HSEsol predicts that Hf2ZrCr3N6 (hafnium zirconium chromium nitride) [P-62m] has a computed energy band gap of 0.0 eV.

DFT-PBEsol gives K2MgCl2I2 [I4/mmm] a median optical excitation energy of 7.788 eV and a directionally averaged hole effective mass (harmonic mean) of 1.022 m₀.

EAM (force field) predicts that PdPt4 intermetallic [C2/m] (at p = 12 GPa) has an average volume per atom of 14 Å3/atom.

WC predicts that BaMoSe3 [Pm-3m] has an average volume per atom of 25 Å3/atom.

DFT (r2SCAN) predicts that Lu2MoWN6 (lutetium molybdenum tungsten nitride) [R3] (remark: doubtful: two programs disagree under PBEsol) has an extinction coefficient k at 589 nm of 0.981.

DFT-PBEsol gives cadmium oxide [P63mc] (at p = 16 GPa) an average volume per atom of 13 Å3/atom. Experiment gives CdO (Fm-3m) at ambient pressure a volume of 12.94 Å³/atom (diffraction).

MACE-MPA-0 (machine-learned potential) predicts that TaSn2Pt2S10 [C2/m] (remark: doubtful: it includes the strain energy of another functional's geometry) has a formation energy of -0.5 eV atom⁻¹.

SevenNet-0 (machine-learned potential) predicts that Ni6Se [R-3m] (remark: without LO-TO splitting) has a highest phonon wavenumber at q = 0 (without LO–TO splitting) of 270 cm^-1.